Crystal	Space group	System	Theory	Remark	Result	measured
HfN (hafnium nitride)	No. 194	-	DFT (r2SCAN)	-	density of states within about 0.2 eV of the Fermi level 0.320 states/eV per atom; mean Fermi velocity 6.315 10⁵ m/s	-
4H-ZnS	P63mc	started as P63mc	DFT-PBEsol	-	formation energy -0.82 eV per atom	ZnS (phase not stated): formation enthalpy -201.7 kJ/mol (298 K)
double perovskite strontium nickel molybdate	No. 87	under uniaxial strain of +3% in the [100] direction	DFT (r2SCAN)	-	net magnetic moment 0.20 μB per atom	-
VMnBa2Sb4	No. 119	under biaxial strain of +1.5% in the (001) plane	DFT-PBEsol	not the ground state	volume 28.9 Å³ per atom	-
Hf2CaBaO6	No. 123	-	DFT (r2SCAN)	-	formation energy -3.67 eV per atom	-
NiCoRu2Si8	No. 10	-	DFT-PBE	-	volume 14.1 Å³ per atom	-
MgHgSe2	P3m1	-0.75% uniaxial strain along [1-100]	GW (G0W0@PBE)	-	theoretical smallest direct gap 0.805 eV	-
B2 ZnMn	No. 221	-	DFT-PBE	-	volume 13.8 Å³ per atom	volume 14.47 Å³/atom (diffraction)